ScTiIrGa (space group P4mm, tetragonal) / DFT-LDA / formation energy: -0.8 eV/atom
Sc2Zr2FeRuCo2 (space group I4mm, tetragonal), under biaxial strain of +2.4% in the (001) plane / GGA-PBEsol / lowest optical phonon at the zone centre (negative if imaginary): 103.3 cm⁻¹
CaSn3Te4 (space group Pm-3m) / SG4 / formation energy: -0.6 eV/atom
Nb3Rh2Pt (space group P4/mmm, tetragonal) / HSE / calculated band gap: 0.0 eV
AlB3N4 (space group P-4m2, tetragonal), under biaxial strain of +3.6% in the (001) plane / CHGNet 0.3.0 (machine-learned potential) / energy relative to the unstrained cell: 22.58 meV/atom / mean in-plane stress, positive in tension: 14.21 GPa
Co3PtN (space group Pm-3m) / GGA-PBEsol / bulk modulus: 266 GPa
BAl3N3Sb (space group P3m1, trigonal) / r2SCAN+rVV10 (remark: without LO-TO splitting) / highest zone-center phonon: 1113 cm-1
CrB-type TaB / PET-MAD-S 1.6 (machine-learned potential) / lowest optical phonon at the zone centre (negative if imaginary): 165.5 cm⁻¹
Mg4ZnS2TeSe2 (space group Cm, monoclinic) / BEEF-vdW / volume: 26 Å³/atom
InGaAl3N5 (space group R3m) / GGA-PBEsol / volume: 12 Å³/atom
LaAgMgAl4 (space group P4/mmm, tetragonal) / DFT-LDA / formation energy: -0.2 eV/atom
Pd (space group Fm-3m, cubic), -1.6% strain applied along the [111] axis / BLYP / density of states within about 0.2 eV of the Fermi level: 2.455 states/eV per atom / mean Fermi velocity: 2.567 10⁵ m/s / Drude plasma energy (mean over directions): 6.572 eV / Drude plasma energy (in the basal plane): 6.421 eV / Drude plasma energy (along c): 6.864 eV / resistivity times mean free path, ρλ (mean over directions): 4.748 10⁻¹⁶ Ω m² [lab value: unstrained Pd (Fm-3m): plasma energy = 5.5 eV, plasma energy = 5.46 eV (Drude fit by eye to infrared optical constants)]
Ti5Pd (space group Cmmm, orthorhombic) / r2SCAN+SOC / volume: 16 Å³/atom
Ag2CdVTe4 (space group I-42m, tetragonal) / PBEsol+DMFT / largest lasting moment of a d shell in the paramagnet: 1.456 μB / largest instantaneous moment of a d shell: 2.253 μB / mass enhancement of the quasiparticles: 2.476
ordered Al0.5Sc0.5N (space group C2/m, monoclinic), under biaxial strain of +1.5% in the (100) plane / r2SCAN-L / volume: 10 Å³/atom
zinc-blende Si0.5Ge0.5 / PET-MAD-S 1.6 (machine-learned potential) / volume: 21 Å³/atom